- trigonal Zn5CdS6 (space group P3m1), neutral Li interstitial, 36-atom cell, chemical potentials of the pure elements: SevenNet-l3i5 (machine-learned potential) formation enthalpy -0.57 eV
- monoclinic GaIn2Al3P3As3 (space group Cm): PBEsol ΔHf -0.37 eV/atom
- trigonal hafnium ditelluride (space group P-3m1), sheet, 2L: PBE+D3(BJ) cleavage energy 0.54 J/m²
- orthorhombic CFTS (space group Fmm2), substitutional Bi on the Sn site, 1-in-4 replacement: PBEsol substitution energy E_sub 0.75 eV
- monoclinic ZrHfGe2O8 (space group C2), substitutional In on the Ge site (site 1 of 2), 1-in-4 replacement: r2SCAN total spin moment per cell 0.999 μ_B, largest local magnetic moment (spin contribution) 0.111 μ_B
- orthorhombic Cd5S2Se2Te(100) surface (space group Imm2), 8.6 Å thick: Stillinger-Weber (force field) surface energy σ 0.76 J/m²
- trigonal PbZnNP(11-20) surface (space group P3m1), 7.5 Å thick: PBEsol WF 5.03 eV
- cubic iron(001) surface (space group Fm-3m), 5.1 Å thick: MEAM (force field) surface energy σ 2.36 J/m² [experimental value: Fe (phase not stated): mean surface energy 1.95 J/m² (crystal-vapor)]
- B2 AlRu (space group Pm-3m), (110) surface, 4.2 Å film: PBE WF 4.55 eV
- MgZn2O3 (space group I-4m2), neutral Mg vacancy, under -2.4% of biaxial strain in the (001) plane, 30-atom cell: revPBE+D3(BJ) total spin moment per cell 2 μ_B, largest local magnetic moment (spin contribution) 0.298 μ_B
- InGa2Al2Sb5 (space group R3m), (11-20) surface, 8.8 Å film: LDA E_vac − E_CBM 4.17 eV
- AlTa3C2 MAX phase, substitutional Ga on the Al site, 1-in-8 replacement: LDA unit cell dimension a 3.065 angstrom, cell parameter along the c axis 18.98 angstrom, ⟨dNN⟩ (dopant site, 12-fold coordination) 2.938 angstrom, volumetric strain based on volume per atom -0.112 %
- orthorhombic lanthanum tritelluride (space group Cmcm): PBEsol+D3(BJ) (remark: doubtful: it includes the strain energy of another functional's geometry) ΔHf -1.09 eV/atom
- BeGeAs2 (space group R3m): PBE average DOS within approximately ±0.4 eV of the Fermi level 0.073 states/eV per atom
- Ag2CuSn (space group Pmn21), (100) surface, 6.9 Å film: PBEsol WF 4.54 eV
- trigonal WSSe (space group P-3m1), neutral missing Se atom, 24-atom supercell: PBE0@PBE calculated widest band gap in the vicinity of the Fermi level 1.479 eV, calculated energy of the lowest unoccupied state relative to the highest occupied state 1.479 eV [experimental value: WSSe (P3m1): optical gap 1.84 eV (film, 1 layer, photoluminescence band centre)]
- W3GeSi5 (space group Fmm2), neutral W vacancy (next to 1 Ge and 9 Si), 27-atom cell, from the pure elements: PBEsol formation enthalpy 3.19 eV
- monoclinic Ni2Co2MoV (space group C2): PET-OMat-S (machine-learned potential) bulk modulus B 220 GPa
- monoclinic SnHf2S6 (space group C2/m): r2SCAN+rVV10 (remark: doubtful) electron effective mass m* 0.62 m0
- Al2AsBi (space group R3m), (11-20) surface, 4.2 Å film: PBEsol calculated smallest valence-to-conduction band gap at the same k-point 1.653 eV
- monoclinic Ti3Zr2HfN6 (space group C2/m): PBEsol volume 10.6 Å3/atom
- monoclinic ordered Na2Se0.5S2.5 (space group Cm): LDA mixing enthalpy with respect to Cmc21 Na2S3 and Cmc21 Na2Se3 0.442 meV atom⁻¹
- trigonal AlGaIn2P4(11-20) surface (space group P3m1), 4.0 Å thick: PBE E_vac − E_CBM 3.68 eV
- B33 ZrNi (space group Cmcm), (110) surface, 9.4 Å film: MACE-MPA-0 (machine-learned potential) surface energy σ 1.87 J/m²
- trigonal magnesium germanium nitride(11-20) surface (space group P3m1), 9.6 Å thick: r2SCAN ionization potential 5.01 eV
- Ga4Al2Se3S3, sheet: r2SCAN (remark: doubtful: it includes the strain energy of another functional's geometry) alloy formation energy referenced to the corresponding Ga2SeS and Al2SeS sheets -2.105 meV atom⁻¹
- orthorhombic GaInAsSb(100) surface (space group Pmm2), 10.9 Å thick: LDA (remark: doubtful: it includes the strain energy of another functional's geometry) surface energy σ 0.56 J/m²
- Ni3Sn4 (space group C2/m), (110) surface, 7.8 Å film: PBE WF 4.43 eV
- hexagonal AlGaSr(11-20) surface (space group P-6m2), 10.9 Å thick: PET-MAD-S 1.6 (machine-learned potential) surface energy σ 1.12 J/m²
- orthorhombic molybdenum tetraboride(110) surface (space group Immm), 15.2 Å thick: PBE WF 5.05 eV
- orthorhombic ordered ThSi0.5Ge0.5 (space group Pmc2_1): PET-MAD-S 1.6 (machine-learned potential) volume 24.2 Å3/atom
- trigonal AlInNSb (space group P3m1): PBEsol (remark: doubtful) avg. Fermi velocity vF 4.004 10⁵ m/s